First-principles data

According to RS-DDH, YSc4InN6 (space group #156) has a calculated largest eigenvalue gap in the neighborhood of the Fermi level of 1.191 eV and a calculated E_gap (HOMO-LUMO) of 1.191 eV. According to DD-r²SCANH, a neutral Mg antisite on the Zn site (Mg_Zn) (site 1 of 3) in MgZn3S2Te2 (space group #6) (32-atom supercell) has a calculated largest eigenvalue gap in the neighborhood of the Fermi level of 2.161 eV and a calculated E_gap (HOMO-LUMO) of 2.161 eV. According to HSE06+D3(BJ), a neutral vacancy on the Mo sublattice (V_Mo) (site 1 of 4) in Mo2S3Se (space group #160) (36-atom supercell) has a calculated largest eigenvalue gap in the neighborhood of the Fermi level of 0.963 eV and a calculated E_gap (HOMO-LUMO) of 0.963 eV. Measurements on Mo2S3Se (alloy, P63/mmc) find an optical gap of 1.79 eV (1 layer, photoluminescence). At the PBEsol level, GdTaO4 (space group #13) shows a calculated largest eigenvalue gap in the neighborhood of the Fermi level of 3.463 eV and a calculated E_gap (HOMO-LUMO) of 3.463 eV. At the SCAN0 level, Sn4PtS2Se8 (space group #156) shows a calculated largest eigenvalue gap in the neighborhood of the Fermi level of 1.506 eV and a calculated E_gap (HOMO-LUMO) of 1.506 eV. At the HSE06 level, a S-on-O substitution (S_O) (site 3 of 4) in hexagonal YGaO3 (space group #185) (1-in-18 replacement) shows a calculated largest eigenvalue gap in the neighborhood of the Fermi level of 4.014 eV and a calculated E_gap (HOMO-LUMO) of 4.014 eV. At the HSE06 level, a neutral O vacancy (site 5 of 9) in La2Y3LuO9 (space group P3m1) (45-atom cell) shows a calculated largest eigenvalue gap in the neighborhood of the Fermi level of 3.088 eV and a calculated E_gap (HOMO-LUMO) of 2.005 eV. According to DD-RSH-CAM, a Ti-on-Zr substitution (Ti_Zr) (next to 1 S and 5 Se) in Hf2Zr2S3Se5 (space group #6) (1-in-4 replacement) has a calculated largest eigenvalue gap in the neighborhood of the Fermi level of 1.113 eV and a calculated E_gap (HOMO-LUMO) of 1.113 eV. At the HSE06 level, C substituting for N (site 6 of 8) in ZnN6 (space group C2) (2.08% C) shows a calculated largest eigenvalue gap in the neighborhood of the Fermi level of 2.632 eV, a calculated E_gap (HOMO-LUMO) of 2.538 eV, a cell spin magnetic moment of 1 μB and a highest spin magnetic moment among all atomic sites of 0.353 μB. According to HSE06, a Cl-on-O substitution (Cl_O) (site 1 of 2) in AcCd2BiO6 (space group #146) (1-in-18 replacement) has a calculated largest eigenvalue gap in the neighborhood of the Fermi level of 1.692 eV, a calculated E_gap (HOMO-LUMO) of 0.500 eV, a cell spin magnetic moment of 1 μB and a highest spin magnetic moment among all atomic sites of 0.216 μB. According to HSE06, Bi substituting for Te in Ag3VTe4 (space group P-43m) (12.5% Bi) has a calculated largest eigenvalue gap in the neighborhood of the Fermi level of 0.928 eV and a calculated E_gap (HOMO-LUMO) of 0.000 eV. At the LDA level, a Cu-on-Sn substitution (Cu_Sn) in Sn2As2Se5 (space group #164) (1-in-8 replacement) shows a calculated largest eigenvalue gap in the neighborhood of the Fermi level of 0.224 eV and a calculated E_gap (HOMO-LUMO) of 0.000 eV. At the r²SCAN+D3(BJ) level, a Si-on-P substitution (Si_P) in Ba4Au2AsP (space group #10) (1-in-4 replacement) shows a calculated largest eigenvalue gap in the neighborhood of the Fermi level of 0.263 eV and a calculated E_gap (HOMO-LUMO) of 0.263 eV. According to HSE06, NaTl2MnCl6 (space group #87) (remark: doubtful) has a calculated largest eigenvalue gap in the neighborhood of the Fermi level of 1.878 eV. At the HSE06 level, Rh substituting for Sc in rock-salt ScN (space group Fm-3m) (1 in 27) shows a calculated largest eigenvalue gap in the neighborhood of the Fermi level of 1.263 eV and a calculated E_gap (HOMO-LUMO) of 1.263 eV. In the lab, undoped ScN (rock salt, Fm-3m) shows a band gap of 1.2 eV (ARPES). At the r²SCAN50 level, rutile-type SiO2 shows a calculated largest eigenvalue gap in the neighborhood of the Fermi level of 12.51 eV and a calculated E_gap (HOMO-LUMO) of 12.51 eV. As measured, it has an optical gap of 8.75 eV (single crystal, 290 K, optical absorption threshold).